Computed values

Al2RhRu2Ti (#65), under uniaxial strain of +1.2% in the [010] direction; MACE-MPA-0 (machine-learned potential); total energy per atom referenced to zero strain 1.887 meV/atom; uniaxial normal stress (compression negative) 3.619 GPa
WPdNi4 (F-43m); r²SCAN; lattice parameter a 6.560 Å; density ρ 12.36 g/cm^3; nearest-neighbor distance averaged over all atoms 2.450 Å
Cu2BaP4 (#139); PET-OMat-S (machine-learned potential); average volume per atom 19 Å³ per atom
Cd2Si2PSb2As (#5); HISS+SOC; average volume per atom 26 Å³ per atom
ordered Sn0.25Ge0.75O2 (#12); PET-OMat-S (machine-learned potential); average κL at 300 K 17.04 W/mK; average κL at 300 K (isotopically pure) 17.60 W/mK
Bi2Ca3Ba3SbH3 (#155); PBEsol; average volume per atom 28 Å³ per atom
Al2ScN3 (#187), under uniaxial strain of +0.75% in the [1-100] direction; DSH; calculated Eg^dir 4.036 eV
moganite (silicon(IV) oxide) (#15), biaxially strained by +1.5% in the (100) plane; HSE06; calculated Eg^dir 7.775 eV; total energy per atom referenced to zero strain 0.818 meV/atom; average in-plane stress (tensile positive) 0.697 GPa; vs observed: unstrained SiO2 (P42/mnm): optical gap 8.75 eV (single crystal, 290 K, optical absorption threshold)